PET-OMat-S (machine-learned potential) run on SrC₂-I, +1% equibiaxial strain in (100) finished: volume = 19.5 Å³/atom; vs experiment: unstrained SrC2 (I4/mmm): volume 19.09 Å³/atom (diffraction)